PBEsol run on CuAgO2 in C2/m finished: electronic density of states near the Fermi level (within about 0.2 eV) = 0.347 states/eV per atom, ⟨vF⟩ = 2.220 10⁵ m/s, Drude ħω_p (rms average over x, y and z) = 2.098 eV, direction-averaged ρλ = 30.26 10⁻¹⁶ Ω m²
WC run on ordered Li0.5Rb0.5NaS in P4mm (remark: without LO-TO splitting) finished: ω_max(Γ) = 327 cm^-1
PET-OMat-S (machine-learned potential) run on Pd2YAs2 in P-3m1 finished: C44 = 13.11 GPa, ν_VRH = 0.394, longitudinal wave velocity of the polycrystalline aggregate = 4.030 km s⁻¹, transverse elastic wave velocity in the polycrystal = 1.684 km s⁻¹, θD^el = 208.6 K
r2SCAN+D3(BJ) run on TaFeSe3 in P21/m (remark: not the ground state) finished: average volume per atom = 21.9 A^3/atom
N12 run on ordered Zn0.5Hg0.5Se0.25Te0.75 in Pmm2 finished: Hill shear modulus = 18.46 GPa, Young's modulus (Voigt–Reuss–Hill average) = 48.56 GPa, frequency of the highest optical mode at Γ in the computed cell = 175.2 cm^-1, ν_VRH = 0.315, longitudinal wave velocity of the polycrystalline aggregate = 3.162 km s⁻¹, transverse elastic wave velocity in the polycrystal = 1.642 km s⁻¹
r2SCAN run on Al2Sr in P4/nmm finished: computed electronic band gap = 0.00 eV
r2SCAN run on PdCuGa2 in P4/mmm finished: average volume per atom = 14.0 A^3/atom
MACE-MPA-0 (machine-learned potential) run on ZrTlLiF6 in P312, -3% biaxial strain in the (0001) plane finished: average volume per atom = 17.6 A^3/atom
r2SCAN run on GaMnGe in P4/nmm, -1.6% uniaxial strain along [100] finished: lowest ω_opt(Γ) (< 0 if imaginary) = 89.73 cm^-1
r2SCAN+rVV10 run on Na2TeI6 in P-31m (remark: doubtful) finished: CBM effective mass = 0.72 mₑ
rVV10 run on CH2N4 in P1, at 2 GPa finished: lattice parameter a = 3.399 Å, cell parameter along the b axis = 4.501 Å, cell length c = 4.891 Å, ρ = 1.787 g/cm³, average nearest-neighbor distance = 1.175 Å, shortest N–neighbor distance in the first coordination shell = 1.065 Å [observed: CH2N4 (P1): a = 3.725, b = 4.773, c = 4.936 Å (293 K, X-ray diffraction, on the paper's own axes)]
BEEF-vdW run on Al2IrCu3Ta2 in P4mm finished: formation energy per atom = -0.26 eV atom⁻¹
PBEsol run on chalcostibite CuSbS2 in Pnma, -1.6% uniaxial strain along [010] finished: lowest ω_opt(Γ) (< 0 if imaginary) = 31.65 cm^-1
PBEsol run on RhLi in P-6m2 (remark: without LO-TO splitting) finished: ω_max(Γ) = 433 cm^-1
r2SCAN run on GaKSe2 in C2/c finished: average volume per atom = 30.3 A^3/atom
LDA run on GaNb2C MAX phase, +1.5% biaxial strain in the (0001) plane finished: electronic density of states near the Fermi level (within about 0.2 eV) = 0.452 states/eV per atom